Calculated properties

Compound  Symmetry  System  experiment  Method  Remark  Computed E$_g$^dir [eV]
tetragonal PbTiO$_3$  -  uniaxial [110] strain of +0.75%  -  WC  -  2.784
monoclinic GeBr$_4$  #14  +4.5% biaxial strain parallel to (001), zero out-of-plane strain  -  rev-vdW-DF2  -  2.734
cubic CdZnGa$_4$O$_8$  #216  uniaxial [110] strain of -1.2%  -  HSE06@PBE  -  3.576
anatase TiO$_2$  #141  ε$_{biax}$ = -1.5% in the (001) plane  unstrained TiO2 (anatase, I41/amd): smallest direct gap = 3.5 eV  PBEsol  -  2.527
NaNbO3  Pm-3m  -  NaNbO3 (Pbcm): smallest direct gap = 4.45 eV (295 K, spectroscopic ellipsometry)  GW (G₀W₀@LDA)  -  3.653
orthorhombic MgZnO$_2$  #65  ε$_{biax}$ = -1.6% in the (001) plane  MgZnO2 (alloy, P63mc): band gap = 4.5 eV (film)  PBE  -  1.985
Mg2GeSiP4  I-4  at 10 GPa  -  HSE06@PBE  -  0.859
monoclinic Pb$_3$HgS$_3$Se  #6  -  -  HSE06  -  1.699
rutile HfO2  P42/mnm  -  HfO2 (monoclinic, P21/c): smallest direct gap = 5.61 eV (powder, 300 K, diffuse reflectance)  PBE  -  4.000
monoclinic In$_3$Al$_3$Sb$_3$PAs$_2$  #8  under 2 GPa  -  PBEsol  doubtful: the gap is so narrow that the bands may be crossed or inverted  0.079
CuI  P4/nmm  +2% uniaxial strain along [110], other dimensions held  unstrained CuI (sphalerite, F-43m): band gap = 2.95 eV (298 K, direct)  r2SCAN+rVV10  -  1.984
cubic LaAlO$_3$  #221  -  LaAlO3 (perovskite, R-3c): band gap = 5.6 eV  r2SCAN  -  4.148
tetragonal HfTiO$_4$  #115  -  -  GW (G₀W₀@PBE)  -  3.977
ferroelectric LiNbO$_3$  #161  under uniaxial strain of +2.4% in the [11$\bar{2}$0] direction, other dimensions fixed  unstrained LiNbO3 (R3c): smallest direct gap = 3.9 eV (single crystal, 298 K, direct transition)  GLLB-SC  -  5.944
InAlN2  P3m1  -  Al0.5In0.5N (alloy, wurtzite, P63mc): optical gap = 2.56 eV (film, sputtered on sapphire, degenerate n-type 10^20-10^21 cm-3, Burstein-Moss shifted)  PBE0@PBE  -  2.682
ellisite (Tl3AsS3)  R3m  -  -  rSCAN  -  1.386
CuAu-ordered GaAlN2  P-4m2  +2% biaxial strain in the (001) plane  -  GW (G₀W₀@PBE)  -  3.896
triclinic PdPtSe$_4$O$_{10}$  #2  -  -  vdW-DF-cx  -  0.606
monoclinic PbGe₃SeSTe₂  #6  -  -  HSE06@PBE  -  0.837
trigonal CaMg$_2$Bi$_2$  #164  -  -  HSE06  -  1.061
inverse perovskite Ca$_3$PbO  -  -  -  HSE06  -  0.390
monoclinic SnSi$_7$  #8  -  -  PBE  doubtful: the gap is so narrow that the bands may be crossed or inverted  0.353
tetragonal Sr$_6$CN$_2$Te  #123  under 4 GPa  -  HSE06@PBE  -  0.784
rhombohedral GeSnBr$_2$I$_2$  #160  under uniaxial strain of +2.4% in the [1$\bar{1}$00] direction, other dimensions fixed  -  PBE  -  1.791
SnZnO2  P4mm  at 1 GPa  -  PBE+D3  -  1.115
orthorhombic Ga$_2$S$_2$Se  #44  +2.4% biaxial strain parallel to (100), zero out-of-plane strain  -  HSE06@PBE  -  1.432
cubic CdZnIn$_4$O$_8$  #216  -  -  HSE06@PBE  -  2.658
triclinic SiO$_2$  #1  ε$_{biax}$ = -1% in the (001) plane  unstrained SiO2 (P42/mnm): optical gap = 8.75 eV (single crystal, 290 K, optical absorption threshold)  LDA  -  6.946
GaAlNP  R3m  at 2.5 GPa  -  PBE0  -  0.918
rhombohedral In$_3$AlO$_6$  #146  +2% biaxial strain parallel to (10$\bar{1}$0), zero out-of-plane strain  -  LDA  -  1.740
cubic BaTiO$_3$  #221  lattice parameters set to SrTiO$_3$ values  unstrained BaTiO3 (Pm-3m): band gap = 3.41 eV (thermal gap from high-temperature equilibrium conductivity (above 600 C), conductivity minimum vs PO2)  GW (G₀W₀@LDA)  -  3.344
rhombohedral KTaS$_3$  #160  under 6 GPa  -  PBE0  -  2.724